Calculations on GeSiC3 (R-3m) with SCAN+rVV10 yield a volume of 10.2 Å³ per atom.

With DFT (PBEsol), we obtain for BaScCuS3 (Cmcm) a volume of 20.5 Å³ per atom.

As measured, LiGaGe (P63mc) has a volume of 17.07 Å³/atom (diffraction). With DFT (LDA), we obtain for LiGaGe (F-43m, No. 216) a volume of 17.1 Å³ per atom.

As measured, unstrained Cu3Sn (Cmcm) has a volume of 14.28 Å³/atom (293 K, diffraction). With hybrid DFT (HSE06), we obtain for Cu3Sn (P6_3/mmc, No. 194) (-1.5% biaxial strain parallel to (11-20)) a volume of 14.3 Å³ per atom.

Calculations on Ta3VMo2 (P4/mmm) with DFT (r2SCAN) yield a volume of 16.3 Å³ per atom.

Calculations on BaLaZn4 (P6/mmm, No. 191) with HSE12 yield a volume of 26.4 Å³ per atom.

With r²SCAN+D3(BJ), we obtain for Cs2Na2HgP2 (R-3m, No. 166) a volume of 34.9 Å³ per atom.

With OFR2, we obtain for MgTiCuZn (F-43m, No. 216) (pressurized to 5 GPa) a volume of 14.2 Å³ per atom.

Experimentally, unstrained Au (Fm-3m) has a volume of 16.88 Å³/atom (293 K, diffraction). Calculations on fcc Au (uniaxial [110] strain of +1%) with EAM (force field) yield a volume of 17.9 Å³ per atom.

With hybrid DFT (HSE06), we obtain for Ca2RhPdZn (Cm, No. 8) a volume of 21.0 Å³ per atom.

With TPSS, we obtain for CaSc2B2O7 (R32, No. 155) (pressurized to 2 GPa) a volume of 15.4 Å³ per atom.

With vdW-DF3-opt1, we obtain for LaRhGe (P4/nmm, No. 129) a volume of 21.3 Å³ per atom.

With DFT (PBEsol), we obtain for Ag2RhO2F (P-3m1, No. 164) a volume of 12.4 Å³ per atom.

Calculations on ZrReS2Te2 (P3m1) with DFT (LDA) yield a volume of 22.3 Å³ per atom.

Calculations on V7Pt (Im-3m, No. 229) with DFT (LDA) yield a volume of 12.7 Å³ per atom.

Calculations on ZrSe (P4/nmm, No. 129) with DFT (PBEsol) yield a volume of 19.6 Å³ per atom.

Calculations on Sn2HfF8 (C2/m, No. 12) with rVV10 yield a volume of 17.1 Å³ per atom.

Calculations on Cu4ZrS4 (I-42m) with SCAN+rVV10 yield a volume of 18.0 Å³ per atom.

In the lab, CrB4 (Immm) shows a volume of 7.45 Å³/atom (diffraction). Calculations on CrB4 (Immm, No. 71) with MACE-MPA-0 (machine-learned potential) yield a volume of 7.5 Å³ per atom.

With DFT (PBEsol), we obtain for Ta2WRu (Fm-3m, No. 225) a volume of 16.0 Å³ per atom.

Calculations on SrPtO3 (Imma, No. 74) (-1% biaxial strain parallel to (100)) with hybrid DFT (HSE06) yield a volume of 12.2 Å³ per atom.

When Ga2S3 (Cc) at ambient pressure is measured, the volume is 21.34 Å³/atom (294 K, diffraction). With PET-MAD-S 1.6 (machine-learned potential), we obtain for monoclinic Ga2S3 (Cc, No. 9) (pressurized to 8 GPa) a volume of 19.0 Å³ per atom.

Calculations on MoP2 (C2/m) (-1.5% biaxial strain in the (001) plane) with r²SCAN+D3(BJ) yield a volume of 14.1 Å³ per atom.

With SevenNet-l3i5 (machine-learned potential), we obtain for In2GaAl3Sb6 (P31m, No. 157) a volume of 32.0 Å³ per atom.